Computed values

* Cs2LiAuCl6 in C2/m, no. 12: r²SCAN+rVV10 formation enthalpy -1.59 eV atom⁻¹
* BaAc2Si2O8 in R-3, no. 148: DFT-r2SCAN magnetization M 0.00 μB per atom
* VO(AsO4) in P1: r²SCAN+U formation enthalpy -1.82 eV atom⁻¹
* Li2NiCoO4 in C2/m: r²SCAN+U maximum atomic magnetic moment μ_max 1.57 Bohr magnetons, magnetisation μ_0M 0.00 T, FM stabilisation energy against the most favourable competing order -16 meV per magnetic atom
* MnCoSi4 in P4/mmm, no. 123: DFT-r2SCAN magnetization M 0.03 μB per atom
* ordered K0.5Li0.5MgBi in P-3m1, no. 164: DFT-r2SCAN volumetric mass density 4.80 g cm⁻³, energy above the lowest-energy combination of other phases 44 meV/atom, cohesive energy E_c 2.28 eV atom⁻¹
* Y8Fe2As9 in C2/m: DFT-r2SCAN volumetric mass density 5.65 g cm⁻³, energy above the lowest-energy combination of other phases 28 meV/atom, cohesive energy E_c 5.10 eV atom⁻¹, electronic DOS g(E_F) 0.15 per eV per atom
* La6Mn4P4O7 in Pccm, no. 49: DFT-r2SCAN volumetric mass density 5.53 g cm⁻³, energy above the lowest-energy combination of other phases 34 meV/atom, cohesive energy E_c 5.87 eV atom⁻¹
* BaLaNiRuO6 in R3, no. 146: DFT-PBEsol magnetization M 0.00 μB per atom
* Al2Se3 in Pnma: a learned potential, which relaxed it where DFT didn't volume after relaxation with a machine-learning potential only 25.94 Å^3/atom, energy of formation from structural optimisation using only a machine-learning force field -1.031 eV atom⁻¹, ΔE_hull from MLFF-only structural relaxation 31 meV/atom
* NaInTe2 in R-3m, no. 166: r²SCAN+rVV10 calculated energy gap 0.28 eV
* CsZn4SbP2 in R-3m: DFT-r2SCAN magnetization M 0.00 μB per atom
* MnTi2Te6 in P-3m1, no. 164: r²SCAN+rVV10 formation enthalpy -0.68 eV atom⁻¹
* Ti2VBN2 in Cmcm, no. 63, without spin polarization: DFT-PBE compression modulus 272 GPa
* PbCdSe2 in Pnma: r²SCAN+rVV10 volumetric mass density 7.31 g cm⁻³, energy above the lowest-energy combination of other phases 58 meV/atom, cohesive energy E_c 3.10 eV atom⁻¹
* SnSe in Cmc21, no. 36: DFT-HSE06 calculated minimum vertical gap between the valence and conduction bands 1.10 eV; vs expt.: SnSe (orthorhombic layered Pmcn, Pnma): smallest direct gap = 1.05 eV (300 K, polarised white-light reflection/transmission)
* Sr2CaMgSi2 in P21/m: DFT-r2SCAN formation enthalpy -0.49 eV atom⁻¹
* Ti5In3 in P4/mmm, no. 123: DFT-r2SCAN magnetization M 0.00 μB per atom
* CuMn2O4 in Imma, no. 74: DFT-r2SCAN volumetric mass density 5.49 g cm⁻³, energy above the lowest-energy combination of other phases 8 meV/atom; vs expt.: CuMn2O4 (Fd-3m): density = 5.01 g/cm³
* LiBO2 in C2/c, no. 15: r²SCAN+rVV10 G 53 GPa, Young modulus 128 GPa
* Mg5Mn2O7 in I4/mmm: DFT-r2SCAN maximum atomic magnetic moment μ_max 4.10 Bohr magnetons, magnetisation μ_0M 0.00 T, FM stabilisation energy against the most favourable competing order -112 meV per magnetic atom
* Re3B in C2/m, no. 12, without spin polarization: DFT-r2SCAN formation enthalpy -0.23 eV atom⁻¹
* KFeI4 in P4/nbm, no. 125: r²SCAN+rVV10 magnetization M 0.00 μB per atom
* α-V2O5 in Pmmn: r²SCAN+U magnetization M 0.00 μB per atom